Simulation summary

Compound; Symmetry; Case; Method; Remark; Result; observed
trigonal Mg-Pd-Ga compound Mg3Pd4Ga2; P-3m1; (0001) plane strained biaxially by -1.2%; SOGGA; -; "density of states within about 0.2 eV of the Fermi energy 0.367 states/eV per atom; direction-averaged in-plane stress σip (positive for tension) -3.288 GPa"; -
NbWCu2Rh2; Imm2; -; r2SCAN+SOC; -; density of states within about 0.2 eV of the Fermi energy 0.960 states/eV per atom; -
cubic vanadium platinum boride V2Pt6B; Fm-3m; -; WC; -; magnetic moment 0.6 μ_B/atom; -
octafluoronaphthalene (C10F8); -; external pressure of 0.5 GPa; PET-OMat-S+D3(BJ) (machine-learned potential); without LO-TO splitting; maximum zone-center phonon frequency (no LO-TO splitting) 1608 cm^-1; -
tetragonal Fe-Pt-Zn compound Fe2Pt5Zn; I4/mmm; magnetic moments reversed on every other (110) plane; DFT-r2SCAN; -; "density of states within about 0.4 eV of the Fermi energy 0.694 states/eV per atom; max. atomic spin moment ms 3.369 Bohr magnetons; ΔE relative to the FM-initialized calculation 115.5 meV per Fe atom"; -
rhombohedral Ga5AlN4P2; R3; -; PET-OMAD-S (machine-learned potential); -; ΔEf -0.4 eV per atom; -
tetragonal Zr-W-Zn compound Zr5WZn2; I4/mmm; -; MS-B86bl; -; density of states within about 0.2 eV of the Fermi energy 1.080 states/eV per atom; -
orthorhombic carbon bisulfide (CS2); Cmce; external pressure of 1.5 GPa; rVV10; -; average volume per atom 22 Å3/atom; -
triclinic aluminum gallium silicide Al8GaSi; P1; -; DFT-PBEsol; -; ΔEf 0.0 eV per atom; -
monoclinic Pd-Cu compound Pd3Cu7; C2/m; ε_[001] = +2.4%, uniaxial; DFT-r2SCAN; -; "lattice parameter along the a axis 13.33 Å; lattice constant b 3.669 Å; c 5.323 Å; ρ_calc 10.02 g/cc; mean distance to the closest neighbouring atom 2.568 Å; min. Cu–1NN distance 2.555 Å"; -
tetragonal Fe-Pd-Al compound FePd2Al3; P4/mmm; -; MACE-MPA-0 (machine-learned potential); -; K0 168 GPa; -
monoclinic C13H11Br2N2Sb; Cm; (001) plane strained biaxially by -1%; PET-MAD-S 1.6 (machine-learned potential); -; average volume per atom 13 Å3/atom; unstrained C13H11Br2N2Sb (Cm): volume = 12.23 Å³/atom (120 K, diffraction)
tetragonal calcium scandium oxide Ca2Sc2O5; P4/mmm; -; rigid-ion Morse (force field); -; "elastic constant C44 23.98 GPa; isotropic Poisson ratio (VRH) 0.329; polycrystalline longitudinal sound velocity 7.837 km s⁻¹; isotropic aggregate VS 3.955 km s⁻¹; Debye temperature from elastic wave velocities 549.5 K"; -
monoclinic V2OF5; C2; (001)-plane biaxial strain: -3.6%, cell clamped out of plane; DFT-r2SCAN; -; max. atomic spin moment ms 1.519 Bohr magnetons; -
tetragonal ordered Zn0.5Cd0.5Te; P-4m2; uniaxial [110] strain of +3%, laterally clamped; RS-DDH; -; calculated band gap 1.4 eV; -
monoclinic ordered In0.2Ga0.8Sb; Cm; -; DFT-HSE06; -; calculated band gap 0.6 eV; -
tetragonal Cu-Ni-Zn compound CuNi5Zn2; I4/mmm; -; DFT-PBEsol; -; calculated band gap 0.0 eV; -
monoclinic ordered Ge0.5Sn0.5O2; C2; -; GW (G0W0 from PBE); -; calculated band gap 4.9 eV; -
Ca2MgSO6; Fm-3m; -; DFT-PBEsol; without LO-TO splitting; maximum zone-center phonon frequency (no LO-TO splitting) 849 cm^-1; -
tetragonal La-Pt-In-Pb compound La2Pt4InPb3; P-4m2; -; DFT-r2SCAN; -; "ρ_calc 12.36 g/cc; mean distance to the closest neighbouring atom 2.848 Å; lattice parameter along the a axis 4.732 Å; c 10.77 Å; average distance from the Pb site to the atoms in its nearest-neighbour shell 2.722 Å"; -
PdSiTe; Pca21; -; PET-MAD-S 1.6 (machine-learned potential); -; ΔEf -0.3 eV per atom; -
trigonal HfVS2Se2; P-3m1; -; r2SCAN+rVV10; -; "density of states within about 0.2 eV of the Fermi energy 0.277 states/eV per atom; spin polarisation near the Fermi level 84.21 %; max. atomic spin moment ms 1.362 Bohr magnetons; μ_orb of the most magnetic element -0.031 Bohr magnetons"; -
TaNbW2; Pmmm; +1.5% biaxial strain in the (001) plane; DFT-r2SCAN; -; "distance from tungsten to the furthest atom in its first coordination sphere 2.831 Å; ε⊥ (normal to the (001) plane) -1.862 %"; -
orthorhombic Sr3GeH2; Cmcm; -; PET-OMat-S (machine-learned potential); -; minimum optical phonon frequency ω_min at the Γ point (imaginary modes negative) 51.37 cm^-1; -
monoclinic Bi3SbSe2Te4; Pm; -; DFT (LDA); -; "strong-absorption onset (α = 10 μm⁻¹) 1.107 eV; optical reflectivity at a wavelength of 589 nm 67.18 %; refractive index at 589 nm 5.672; refractive index at 193 nm 1.424; extinction coefficient k at 193 nm 1.056"; -
orthorhombic nickel trialuminide (NiAl3); Pmmm; (001) plane strained biaxially by -0.8%; PET-OMAD-S (machine-learned potential); without LO-TO splitting; maximum zone-center phonon frequency (no LO-TO splitting) 378 cm^-1; -
monoclinic CoPtIr2Ge2Si6; Pm; (001) plane strained biaxially by -2%; DFT-r2SCAN; -; "distance from germanium to the furthest atom in its first coordination sphere 3.122 Å; ε⊥ (normal to the (001) plane) 3.039 %"; -
tetragonal zinc cobalt selenide ZnCoSe2; P-4m2; -; r2SCAN+rVV10; "not the ground state; without LO-TO splitting"; maximum zone-center phonon frequency (no LO-TO splitting) 250 cm^-1; -
RhGeS; P21/c; -; PET-MAD-S 1.6 (machine-learned potential); -; minimum optical phonon frequency ω_min at the Γ point (imaginary modes negative) 99.46 cm^-1; -
rhombohedral rubidium tantalum chloride RbTaCl6; R-3m; -; LMBJ; doubtful; average electron effective mass 4.38 m₀; -
rhombohedral Si3Ge6C; R3m; -; DFT-r2SCAN; doubtful: it includes the strain energy of another functional's geometry; ΔEf 0.2 eV per atom; -
SnZnSSe; P3m1; -; LAK; -; average electron effective mass 0.62 m₀; -